First-principles data

Q: What does SevenNet-l3i5 (machine-learned potential) give for CuHg₂GaSe₄ (copper mercury gallium selenide) in I4̄, no. 82 (remark: without LO-TO splitting)?
A: The top optical phonon is 219 cm-1.

Q: What does PBEsol give for InGaAl3P5 in R3m?
A: The energy of formation is -0.45 eV/atom.

Q: What does HSE06 give for BeO in Pm-3n?
A: The theoretical band gap is 7.01 eV.
In the lab, BeO (wurtzite, P63mc) shows a band gap of 10.6 eV.

Q: What does LDA give for MgHgS2 in R-3m?
A: The lowest optical phonon at the zone centre (negative if imaginary) is 83.52 cm⁻¹.

Task: estimate the MACE-MPA-0 (machine-learned potential) result for KZnAs (potassium zinc arsenide) in P6̄m2, no. 187.
Answer: energy of formation -0.48 eV/atom

Task: estimate the r2SCAN result for Mg₃HgS₄ (magnesium mercury sulfide) in Cmmm, no. 65 (remark: doubtful: two programs disagree under PBEsol).
Answer: lowest optical phonon at the zone centre (negative if imaginary) 64.47 cm⁻¹

Q: What does AFQMC give for Mg₃CdO₄ (magnesium cadmium oxide) in Cmmm, no. 65?
A: The cohesive energy is 4.621 eV/atom.

Task: estimate the BEEF-vdW result for LuSbO₄ in C2/c, no. 15.
Answer: energy of formation -2.38 eV/atom

Q: What does r2SCAN give for the La-Pd-Ni-Zn compound LaPdNiZn in R3m, no. 160 (remark: without LO-TO splitting)?
A: The top optical phonon is 220 cm-1.

Q: What does rev-vdW-DF2 give for GaAlSeS in P3m1, no. 156?
A: The bulk modulus is 31 GPa.

Q: What does HSE06 give for Al2Ga2SbAs3 in Pmm2 (+1.5% biaxial strain in the (001) plane)?
A: The lowest optical phonon at the zone centre (negative if imaginary) is 61.49 cm⁻¹.

Q: What does M06-SX give for Al₃NAs₂ in I4̄m2, no. 119 (under uniaxial strain of +1.5% in the [110] direction)?
A: The theoretical smallest direct gap is 1.246 eV.

Q: What does PBEsol give for gamma-TiAl in P4/mmm?
A: The lowest optical phonon at the zone centre (negative if imaginary) is 271.1 cm⁻¹.

Q: What does PBEsol+SOC give for MgDyAlPb2 in P3m1?
A: The density of states within about 0.2 eV of the Fermi level is 1.603 states/eV per atom, the largest spin moment on one atom is 4.425 μB and the largest orbital moment on one atom, in size is 2.895 μB.

Task: estimate the MACE-MPA-0 (machine-learned potential) result for the Hf-Ir compound HfIr₂ in Cmmm, no. 65.
Answer: energy of formation -0.84 eV/atom

Task: estimate the HSEsol result for KAuS3 in C2/c.
Answer: theoretical band gap 2.70 eV

Task: estimate the TM result for the Y-Hf-Ru compound Y₄HfRu in P4/mmm, no. 123.
Answer: energy of formation -0.04 eV/atom

Q: What does PET-MAD-S 1.6+D3(BJ) (machine-learned potential) give for Mg₂Cd₃S₃Se₂ in R3m, no. 160?
A: The volume is 25.2 Å³/atom.

Task: estimate the PET-OMAD-S (machine-learned potential) result for the Sc-Ir-Rh-Ga compound Sc₃IrRh₂Ga₃ in P6̄2m, no. 189.
Answer: volume 16.1 Å³/atom

Q: What does r2SCAN+SOC give for InGa₂Al₃Sb₆ (indium gallium aluminum antimonide) in P3m1, no. 156?
A: The energy of formation is -0.24 eV/atom.

Q: What does PBEsol give for ScInN₂ (scandium indium nitride) in R3m, no. 160 (under biaxial strain of -0.5% in the (0001) plane) (remark: without LO-TO splitting)?
A: The top optical phonon is 590 cm-1.

Task: estimate the HSE06 result for Ti₂PdCoZn₂In₂ in P4̄m2, no. 115.
Answer: density of states within about 0.2 eV of the Fermi level 0.246 states/eV per atom

Task: estimate the SevenNet-0+D3(BJ) (machine-learned potential) result for LiSr₂BiO (lithium strontium bismuth oxide) in P4/mmm, no. 123.
Answer: energy of formation -1.62 eV/atom

Q: What does optB88-vdW give for K₃NaSe₂ (potassium sodium selenide) in P4̄m2, no. 115?
A: The mean electron mass is 0.29 m_e.